formula & symmetry & expt. & theory & V/N [Å3/atom] \\
\hline
BaV6O11 & P63/mmc & - & SCAN & 10.7 \\
Li3N & P6/mmm & volume = 11.36 Å³/atom (diffraction) & BEEF-vdW & 11.2 \\
γ'-molybdenum monocarbide & P6$_{3}$/mmc, no. 194 & - & r2SCANh & 10.4 \\
Sr$_{5}$Nb$_{4}$O$_{15}$ & P$\bar{3}$c1, no. 165 & volume = 13.30 Å³/atom (293 K, diffraction) & HSEsol & 12.9 \\